Calculated properties

Formula	Symmetry	Case	Method	Remark	Result	expt.
In1 O3 Sc1	I4/mcm	-	PBEsol	-	hole effective mass (harmonic mean over directions) 0.762 m0	-
Al1 B1 Fe3	Pm-3m	fixed Fe3AlC cell	LDA	-	mean density of states in a window of roughly ±0.2 eV centred on EF 0.699 states/eV per atom; spin polarisation in the vicinity of the Fermi level -71.64 %; maximum site-projected spin moment 1.460 Bohr magnetons	-
Sn4S5Se3	Pm	Pm order with 46% unlike pairs	PBE+D3(BJ)	-	E_form -0.46 eV/atom	-
ordered TiSi0.5Ge0.5	C2/m	+2% (001) biaxial strain, out-of-plane dimension fixed	r²SCAN	doubtful	average electron speed at the Fermi level 3.748 10⁵ m/s	-
O5 Ta2	I4/mmm	-	r²SCAN	doubtful: it includes the strain energy of another functional's geometry	E_form -2.94 eV/atom	O5 Ta2 (phase not stated): formation enthalpy -2090 kJ/mol (298 K)
ordered Mg0.5Cd0.5S	R3m	-	PBE	-	c33 90.47 GPa; c44 15.96 GPa; polycrystalline Poisson's ratio ν (Hill average) 0.348; polycrystalline longitudinal elastic wave velocity vl 4.824 km s⁻¹; transverse acoustic velocity vT in polycrystalline form 2.328 km s⁻¹; θD^el 268.1 K	-
Cu1 Mn1 Rh1 Sn1	F-43m	15 GPa	CHGNet 0.3.0 (machine-learned potential)	-	volume 14.0 Å³/atom	-
TiO	P42/mmc	at 10 GPa	LDA	-	unit-cell parameter a 3.063 angstrom; unit-cell parameter c 4.794 angstrom; density ρ 4.716 g/cm3; average distance from each atom to its closest neighbor 1.945 angstrom; average O-site bond length (4 nearest neighbors) 1.945 angstrom	TiO (phase not stated) at ambient pressure: density 4.95 g/cm³ (cubic)
Al1 Ba1 H1 Si1	P3m1	(0001) in-plane biaxial strain of +1%	rSCAN	-	hole effective mass (harmonic mean over directions) 0.714 m0	-
Ge1 Hf1 O8 Ti1 Zr1	I-4	-	PBE	-	calculated band gap 3.13 eV	-
Ni1 Si1	Pmmn	(100) in-plane biaxial strain of -2.4%	PET-MAD-S 1.6 (machine-learned potential)	without LO-TO splitting	highest Γ-point phonon frequency 464 cm^-1	Ni1 Si1 (Pnma): highest zone-centre phonon 398 cm⁻¹ (film, Raman scattering at room temperature)
Ba2 Nb1 O6 Sc1	Pmm2	(010) in-plane biaxial strain of +1.2%	CHGNet 0.3.0 (machine-learned potential)	-	volume 14.8 Å³/atom	-